First-principles data

At the PBEsol level, Ni3Li2SbO8 in R-3m, No. 166 (+4.5% biaxial strain in the (0001) plane) shows a volume of 10.7 Å³/atom.
In the lab, unstrained TiO2 (P42/mnm) shows a volume of 10.38 Å³/atom (diffraction). According to Buckingham (force field), titania in Pnma, No. 62 (-1% biaxial strain in the (010) plane) (remark: doubtful: it relaxed to a cell whose proportions differ from the given one's by over 8%) has a volume of 16.8 Å³/atom.
At the LDA level, Cd3S2Se in Cm, No. 8 (-1.5% biaxial strain in the (100) plane) shows a volume of 25.1 Å³/atom.
At the r2SCAN level, ordered InSe0.5S0.5 in Pmn21, No. 31 (+1.6% biaxial strain in the (001) plane) shows a hole mass (harmonic mean over directions) of 0.655 m_e, an energy relative to the unstrained cell of 1.991 meV/atom and a mean in-plane stress, positive in tension of 0.783 GPa.
In experiments on SiO2 (alpha, P3121), the formation enthalpy is -910.94 kJ/mol (298 K). According to PBE+D3, SiO2 in I4/mmm (remark: doubtful: it includes the strain energy of another functional's geometry) has an energy of formation of -2.85 eV/atom.
At the PBE level, GaIn2PAs2 in P3m1, No. 156 shows a volume of 26.7 Å³/atom.
According to PBEsol, MgGeFe4O8 in F-43m (spins ferromagnetic) has a volume of 10.6 Å³/atom.
At the LDA level, VZrC2 in R-3m, No. 166 shows a density of states within about 0.2 eV of the Fermi level of 0.437 states/eV per atom and a mean Fermi velocity of 4.044 10⁵ m/s.
According to LDA, HfNbN2 in P-6m2 has a density of states within about 0.2 eV of the Fermi level of 0.344 states/eV per atom and a mean Fermi velocity of 4.586 10⁵ m/s.
At the optB88-vdW level, Zn5S4Se in I-4m2 (+2.4% biaxial strain in the (001) plane) shows a volume of 21.4 Å³/atom.
At the PBE level, AlW2 in P42/mnm, No. 136 (-0.5% biaxial strain in the (110) plane) shows a density of states within about 0.4 eV of the Fermi level of 0.522 states/eV per atom, an energy relative to the unstrained cell of 1.069 meV/atom and a mean in-plane stress, positive in tension of -2.337 GPa.
According to PBEsol, Pd5Ca in P6/mmm, No. 191 (+2.25% shear strain between [11-20] and [0001]) has a mean distance to the nearest neighbour of 2.700 Å, a shortest distance from Pd to its first shell of neighbours of 2.628 Å and a longest distance from Pd to its first shell of neighbours of 2.690 Å.